With WC, we obtain for Sr3Ca3Zn2 (Pmm2) a density of states N(E) averaged over approximately E_F ± 0.4 eV of 0.875 states/eV per atom.
With vdW-DF2, we obtain for SrCuZnAs2 (F222) (I-4m2 order) a density of states N(E) averaged over approximately E_F ± 0.4 eV of 0.371 states/eV per atom.
With r2SCAN meta-GGA, we obtain for BeZrIrAl (P42/mmc) a density of states N(E) averaged over approximately E_F ± 0.4 eV of 0.375 states/eV per atom and a configurational energy (F-43m ordering taken as zero) of 140.7 meV per atom.
Calculations on FeNi3 (P4/mmm) with PBEsol+SOC (remark: not the ground state) yield a density of states N(E) averaged over approximately E_F ± 0.4 eV of 1.331 states/eV per atom, a max. atomic spin moment m_s of 2.847 Bohr magnetons and a highest atom-resolved orbital moment m_L in absolute value of 0.062 Bohr magnetons. Measurements on FeNi3 (Pm-3m) find an ordered moment of 2.97 μB (for Fe, neutron diffraction).
Calculations on AgPtB (P-3m1) (ε_[11-20] = -3%, uniaxial) with BEEF-vdW (remark: doubtful: the cells may differ in a second way, such as a distortion that only some of them made, so their differences needn't come from the stated change) yield a density of states N(E) averaged over approximately E_F ± 0.4 eV of 0.370 states/eV per atom.
With mBEEF, we obtain for Y3Si (Pm-3m) a density of states N(E) averaged over approximately E_F ± 0.4 eV of 1.178 states/eV per atom.
Calculations on Hf5TiRh8In2 (P2/m) with r2SCAN meta-GGA yield a density of states N(E) averaged over approximately E_F ± 0.4 eV of 0.662 states/eV per atom.
Calculations on Sr3Sc2ZrO9 (P-3m1) with TPSS yield a density of states N(E) averaged over approximately E_F ± 0.4 eV of 0.715 states/eV per atom.
With r2SCAN meta-GGA, we obtain for Ge2Si3C2 (R3m) (under 3 GPa pressure) a density of states N(E) averaged over approximately E_F ± 0.4 eV of 0.133 states/eV per atom.
With SG4, we obtain for PdSe2 (Pa-3) (under 4 GPa pressure) a density of states N(E) averaged over approximately E_F ± 0.4 eV of 0.544 states/eV per atom.
Calculations on GaB5N3As3 (Cm) with DFT (PBEsol) yield a density of states N(E) averaged over approximately E_F ± 0.4 eV of 0.110 states/eV per atom.
Calculations on Sn (Cmcm) with SCAN+rVV10 yield a density of states N(E) averaged over approximately E_F ± 0.4 eV of 0.099 states/eV per atom.